Computed values

| crystal | space group | case | theory | remark | volume [Å³ per atom] | measured |
|---|---|---|---|---|---|---|
| cubic V6FePd | Pm-3 | - | DFT-PBE | - | 13.2 | - |
| TmTbFe17 | R3m | - | DFT-PBE | - | 13.3 | - |
| rock-salt PbSe | Fm-3m | -0.8% biaxial strain in the (110) plane | PET-OMat-S (machine-learned potential) | - | 29.8 | unstrained PbSe (Fm-3m): volume = 28.45 Å³/atom (120 K, diffraction) |
| KCaZrTaO6 | F-43m | - | DFT-r2SCAN | - | 13.4 | - |
| GeSiO4 | P-421m | -2.4% biaxial strain in the (100) plane | rigid-ion Morse (force field) | - | 8.6 | - |
| β-magnesium silicide | - | - | DFT (LDA) | - | 20.8 | volume = 21.22 Å³/atom (diffraction) |
| orthorhombic HfZrTi2O8 | Pmmm | - | DFT-r2SCAN | - | 11.6 | - |
| monoclinic Sr4ScNbO8 | C2/m | ε_[010] = +0.5%, uniaxial | DFT-PBE | - | 15.0 | - |
| Cr2NiZn | P4/mmm | - | DFT-PBEsol | not the ground state | 12.1 | - |
| InGa2Sb2As | I-4m2 | - | DFT-PBE | - | 29.9 | - |
| orthorhombic CuSnAlAs2 | Pmmm | - | DFT (LDA) | doubtful | 22.0 | - |
| tetragonal NaNbO3 | P4/mbm | - | DFT-PBE | - | 12.2 | NaNbO3 (Pbcm): volume = 11.88 Å³/atom (diffraction) |